DFT-r2SCAN gives ordered GaSe$_{0.5}$S$_{0.5}$ (P6$_{3}$mc) a mean electron effective mass of 0.44 electron masses.
Measurements on NbYO4 (monoclinic fergusonite, C2/c) find a band gap of 4.55 eV (powder, UV-vis diffuse reflectance). HSE06@PBE predicts that NbYO$_{4}$ (P$\bar{4}$m2) has a computed smallest direct gap of 4.239 eV.